Computed values

Crystal  Space group  System  Theory  Remark  Work function [eV]  measured
Ir  Fm-3m  (354) surface, unreconstructed, vicinal to (111)  r2SCAN+rVV10 on rescaled PBEsol geometries  not checked against measurements  5.36  Ir (phase not stated): work function 5.4 eV (Richardson work function, thermionic emission)
Cu(111) surface at 1/4 monolayer iodine coverage  -  -  r2SCAN+rVV10  the added element's arrangement is assumed  4.79  -
Ru(0001) surface alloy with 25 at.% Sn in the outermost layer  -  -  DFT-PBEsol  the added element's arrangement is assumed  4.64  -
NiSi<sub>2</sub> (112) surface  -  fluorite structure, unreconstructed, terrace ending in a whole Si-Ni-Si layer, vicinal to (111), lowest-energy edge termination in PBEsol at midway chemical potentials, whose least coordinated atom is Si with 5 neighbours, stoichiometric  RPBE on rescaled PBEsol geometries  not checked against measurements  4.69  -
Co(0001) with Zn in a quarter of its top layer  -  -  r2SCAN+rVV10  the added element's arrangement is assumed  4.88  -
Rh(111) under 3% of biaxial compression  -  -  RPBE  -  5.04  -
orthorhombic IrSi (201) surface  Pnma, No. 62  outer planes as cut: IrSi/IrSi/Ir/Si at depths of 0.0/1.0/1.2/1.6 Å, axes: 5.6 × 3.3 × 6.3 Å  optB88-vdW//rev-vdW-DF2  not checked against measurements  5.12  IrSi (Pnma): work function 5.08 eV (photoemission in UHV)